Formula, Symmetry, Case, Functional, Remark, Result, measured
L12 Pt3Ti, -, external pressure of 8 GPa, DFT (PBEsol), -, density of states within about 0.2 eV of the Fermi energy 0.419 states/eV per atom; ⟨vF⟩ 2.668 10⁵ m/s, -
Ga2In2As3Sb, P3m1, (0001) in-plane biaxial strain of +0.5%, DFT (PBEsol), -, volume per atom 27.1 Å^3/atom, -
In2TeSe, Cm, -, evGW@r2SCAN, -, calculated energy band gap 1.36 eV, -
ZnYPO, R-3m, -, DFT (PBEsol), -, frequency of the lowest Γ-point optical mode (negative values denote imaginary frequencies) 84.40 cm⁻¹, -
AlAgS2, P3m1, -, HSE06 hybrid DFT, -, cell length a 3.519 Å; c lattice constant 6.858 Å; calculated density 4.492 g cm⁻³; average distance from each atom to its closest neighbor 2.413 Å; minimum distance from S to its nearest neighbors 2.378 Å; d_max from S to its first coordination shell 2.714 Å, "a = 3.5, c = 6.84 Å (diffraction); AlAgS2 (chalcopyrite, I-42d): density 3.94 g/cm³"
NbSe2H, R3m, -, HSE06+D3, -, calculated density 6.308 g cm⁻³; average distance from each atom to its closest neighbor 2.287 Å; mean Nb–neighbor distance (3 nearest neighbors) 1.956 Å, -
TiSi5C6, P3m1, -, HISS, without LO-TO splitting, highest-frequency Γ mode without LO–TO splitting 969 cm⁻¹, -
AlZnTa2, Amm2, -, r2SCAN+SOC, -, density of states within about 0.2 eV of the Fermi energy 0.436 states/eV per atom; ⟨vF⟩ 3.999 10⁵ m/s, -
MgZnIn, F-43m, -, HSE06 hybrid DFT, -, formation enthalpy -0.06 eV atom⁻¹, -
SrAgAl2Si, Imm2, -, r2SCAN meta-GGA, -, density of states within about 0.4 eV of the Fermi energy 0.215 states/eV per atom, -
WTaSe3S, Pm, (001) in-plane biaxial strain of +0.75%, HISS+SOC, -, density of states within about 0.2 eV of the Fermi energy 0.327 states/eV per atom, -
Al2Rh, Cmcm, -, r2SCAN meta-GGA, -, formation enthalpy -0.81 eV atom⁻¹, -
Al2InS3, C2/m, -, r2SCAN+D3(BJ), -, formation enthalpy -0.92 eV atom⁻¹, -
Gd2AsN, P4/mmm, -, PET-OMat-S (machine-learned potential), -, volume per atom 21.0 Å^3/atom, -
AlCo3Mn2, Cmmm, (100) in-plane biaxial strain of +1.5%, WC, -, magnetic moment 1.34 μB/atom, -
SnGa4Sb2Te, I-42m, -, DFT-LDA, doubtful: the gap is so narrow that the bands may be crossed or inverted, calculated energy band gap 0.12 eV, -
MoSSe, P3m1, -, HSE06+D3(BJ), -, calculated energy band gap 1.02 eV, "MoSSe (P3m1): band gap 1.96 eV (film, 1 layer, 13 K, scanning tunnelling spectroscopy)"
AlZn, R-3m, -, r2SCAN meta-GGA, -, frequency of the lowest Γ-point optical mode (negative values denote imaginary frequencies) 75.79 cm⁻¹, -
GaTl3P4, Pm, -, SevenNet-0 (machine-learned potential), -, GH 21.33 GPa; Young's modulus (Voigt–Reuss–Hill average) 56.74 GPa; Poisson's ratio (Hill) 0.330; longitudinal sound velocity vl (polycrystalline) 3.683 km s⁻¹; S-wave velocity of the polycrystalline material 1.855 km s⁻¹; θD from the mean sound velocity 206.4 K, -
TaAl2, Cmmm, -, AM05, -, density of states within about 0.2 eV of the Fermi energy 0.457 states/eV per atom, -
antiperovskite La3InO, Pm-3m, -, SevenNet-l3i5 (machine-learned potential), -, bulk modulus 64 GPa, -
TiTaCN, P-6m2, -, TPSS, -, density of states within about 0.2 eV of the Fermi energy 0.636 states/eV per atom; spin polarization ratio near the Fermi energy -0.06 %; largest single-site spin moment (m_max) 0.479 μ_B, -
CaKI2Br, P1, (001) in-plane biaxial strain of +2%, r2SCAN meta-GGA, -, static dielectric constant 6.0, -
ScLuSe2O6F2, Pm, -, r2SCAN meta-GGA, without LO-TO splitting, highest-frequency Γ mode without LO–TO splitting 878 cm⁻¹, -